Simulation summary

1. ordered Sn0.75Ge0.25Se [Pm, #6], -1% equibiaxial strain in (001): r2SCAN+rVV10 atomic volume 26 Å³/atom
2. NaZnAs [P4/nmm, #129], +1.5% equibiaxial strain in (001): LDA atomic volume 19 Å³/atom
3. LiPd4AuAl2 [R-3m]: PET-OMat-S (machine-learned potential) atomic volume 15 Å³/atom
4. SnPtSe4 [P-3m1, #164], uniaxial [11-20] strain of +0.5%: PBE+D3(BJ) atomic volume 23 Å³/atom
5. In3AlAs3Sb [Pmm2]: BLYP atomic volume 32 Å³/atom
6. BaSrTi2O6 [Amm2, #38]: rigid-ion Morse (force field) (remark: doubtful) atomic volume 12 Å³/atom
7. ordered Sn0.1Ge0.9 [Imm2, #44], uniaxial [001] strain of -0.8%: GGA-PBEsol atomic volume 24 Å³/atom
8. Fe2Ni [P-3m1, #164]: MACE-MPA-0 (machine-learned potential) atomic volume 12 Å³/atom
9. Y2ScInN4 [R3m, #160], at p = 16 GPa: GGA-PBEsol atomic volume 12 Å³/atom
10. InAlN2 [P-6m2]: GGA-PBE atomic volume 13 Å³/atom
11. chalcopyrite CuInSe2 [I-42d], at 2 GPa: SevenNet-l3i5 (machine-learned potential) atomic volume 25 Å³/atom [measured: CuInSe2 (I-42d) at ambient pressure: volume = 24.26 Å³/atom (diffraction)]
12. zinc blende CdSe: RPBE atomic volume 31 Å³/atom [measured: CdSe (P63mc): volume = 28.05 Å³/atom (diffraction)]